First-principles data

Task: estimate the RPA result for Au3Ho (Pmmn, no. 59) (on the r2SCAN structure).
Answer: heat of formation -0.74 eV per atom

Q: What does BLYP give for diiron arsenide (Fe2As) (P4/nmm, no. 129)?
A: The longitudinal sound velocity is 3.70 km s⁻¹, the S-wave velocity VS is 1.69 km s⁻¹ and the θ_Debye is 223 K.
Experiment gives Fe2As (P4/nmm) a Debye temperature of 296 K (polycrystal, calorimetric, low-temperature specific heat).

Q: What does B3LYP give for cristobalite-like boron phosphate (on the r2SCAN structure)?
A: The calculated lowest direct bandgap is 10.02 eV.

Task: estimate the r2SCAN+rVV10 result for orthoferrosilite (ferrous metasilicate).
Answer: V/N 10.8 Å³/atom
In experiments on it, the volume is 10.94 Å³/atom (297 K, diffraction).

Task: estimate the optB88-vdW result for tellurobismuthite (bismuth(III) telluride).
Answer: elastic constant C33 29.7 GPa, elastic constant C44 19.2 GPa and elastic constant C66 23.2 GPa
When Bi2Te3 (R-3m) is measured, the C33 is 47.7 GPa (280 K, ultrasound), the C44 is 27.4 GPa (at room temperature, on a single crystal) and the C66 is 23.35 GPa (single crystal, 300 K, sound velocity).

Task: estimate the r2SCANh result for FeSi-type OsSi (P213) (on the r2SCAN structure).
Answer: calculated band gap 1.10 eV
When it is measured, the band gap is 0.34 eV (cubic FeSi type, 300 K).

Task: estimate the vdW-DF-cx result for dhcp lanthanum.
Answer: elastic constant C33 62.2 GPa, elastic constant C44 16.1 GPa and elastic constant C66 17.7 GPa

Q: What does r2SCANh give for Ag7AsS6 (P2_13, no. 198)?
A: The a-axis length is 10.518 Å.
In the lab, it shows a = 10.475 Å (diffraction).

Q: What does B3LYP give for ErPdSb (F-43m, no. 216)?
A: The a-axis length is 6.612 Å.
When ErPdSb (F-43m) is measured, a = 6.472 Å (single crystal, single-crystal X-ray diffraction).

Task: estimate the optB88-vdW result for α-germanium monoselenide.
Answer: V/N 24.4 Å³/atom
As measured, it has a volume of 22.57 Å³/atom (diffraction).

Q: What does HSEsol give for chromite (FeCr2O4)?
A: The calculated band gap is 2.96 eV.
Measurements on FeCr2O4 (Fddd) find a band gap of 2.5 eV (single crystal, 10 K, optical conductivity onset from reflectivity).

Q: What does SCAN give for Ge3Mo5 (P6_3/mcm, no. 193)?
A: The V/N is 15.0 Å³/atom.

Task: estimate the r2SCAN+U result for ilmenite ferrous titanate (R-3, no. 148).
Answer: K0 185 GPa
In experiments on it, the bulk modulus is 170 GPa (ilmenite, 298 K).

Task: estimate the r2SCAN+rVV10 result for double perovskite barium gadolinium niobate (I4/m, no. 87).
Answer: a-axis length 5.970 Å and unit-cell parameter c 8.540 Å
Experimentally, it has a = 5.994, c = 8.511 Å (tetragonal).

Task: estimate the DFT-PBEsol result for CdI2-type germanium diiodide.
Answer: a-axis length 4.199 Å and unit-cell parameter c 6.908 Å
As measured, GeI2 (P-3m1) has a = 4.245 Å (CdI2 type).

Task: estimate the r2SCAN+D3 result for thallium(I) chloride (TlCl) (Pm-3m, no. 221) (remark: D3 may have made this false).
Answer: heat of formation -1.21 eV per atom
Experimentally, it has a formation enthalpy of -204 kJ/mol, or -1.06 eV/atom (cubic, 298 K).

Task: estimate the r2SCAN+D4 result for γ-cuprous chloride.
Answer: highest Γ-point phonon frequency including LO-TO splitting 200 cm^-1 and LO phonon frequency at Γ 200 cm^-1
In experiments on CuCl (F-43m), the zone-centre LO phonon is 202 cm⁻¹ (γ).

Q: What does optB88-vdW give for CdCl2-type NiI2 (R-3m)?
A: The heat of formation is -0.14 eV per atom.
In experiments on it, the formation enthalpy is -86 kJ/mol (hexagonal).

Q: What does r2SCAN+D3 give for cubic BAs (F-43m)?
A: The static k value is 9.3.

Task: estimate the revPBE+D3 result for B2 zirconium cobalt.
Answer: V/N 15.5 Å³/atom
When ZrCo (Pm-3m) is measured, the volume is 16.29 Å³/atom (diffraction).

Q: What does r2SCAN+rVV10 give for spinel CdS4Sc2?
A: The V/N is 22.1 Å³/atom.

Task: estimate the revPBE result for vacancy-ordered double perovskite cesium tin(IV) bromide.
Answer: heat of formation -1.25 eV per atom

Task: estimate the BEEF-vdW result for rock-salt titanium monocarbide.
Answer: V/N 10.2 Å³/atom
In the lab, it shows a volume of 10.13 Å³/atom (diffraction).

Q: What does r2SCANh give for DyNiSb (F-43m, no. 216) (on the r2SCAN structure) (remark: 4f levels left out)?
A: The calculated band gap is 0.69 eV.
Measurements on it find a band gap of 0.13 eV (quoted experiment).

Q: What does DFT-PBEsol give for D022 Pd3Ta (I4/mmm, no. 139)?
A: The a-axis length is 3.876 Å and the unit-cell parameter c is 7.952 Å.
Measurements on it find a = 3.88, c = 7.978 Å (D022).

Task: estimate the DFT (LDA) result for sodium indate (NaInO2) (R-3m, no. 166).
Answer: a-axis length 3.207 Å and unit-cell parameter c 16.032 Å
Experimentally, it has a = 3.235, c = 16.35 Å (CsCl2I type).

Task: estimate the DFT (LDA) result for Tl-2212 (Tl2212).
Answer: spin moment of copper 0.00 μ_B

Task: estimate the DFT-HSE06 result for B2 LaMg (Pm-3m).
Answer: heat of formation -0.17 eV per atom
Measurements on LaMg (Pm-3m) find a formation enthalpy of -24.3 kJ/mol (β-brass type, 292 K).

Q: What does DFT-PBE give for zinc-blende aluminium phosphide?
A: The longitudinal sound velocity is 7.94 km s⁻¹, the S-wave velocity VS is 4.51 km s⁻¹ and the θ_Debye is 538 K.
When AlP (F-43m) is measured, the Debye temperature is 687 K (300 K).

Q: What does DFT-PBEsol give for cubic Y2O3 (Ia-3)?
A: The a-axis length is 10.547 Å.
In experiments on it, a = 10.6 Å (bixbyite, phase in directionally solidified NiO-Y2O3 eutectic, X-ray diffraction).

Task: estimate the PBE0 result for nickel(II) carbonate (NiCO3) (R-3c, no. 167).
Answer: heat of formation -1.53 eV per atom
In the lab, NiCO3 (R-3c) shows a formation enthalpy of -696.2 kJ/mol (hexagonal, 298 K).

Q: What does DFT-HSE06 give for BaEu2O5Zn (Pnma, no. 62)?
A: The a-axis length is 12.499 Å, the unit-cell edge length b is 5.770 Å and the unit-cell parameter c is 7.194 Å.
When it is measured, a = 12.536, b = 5.791, c = 7.179 Å (powder X-ray Rietveld refinement, on the paper's own axes).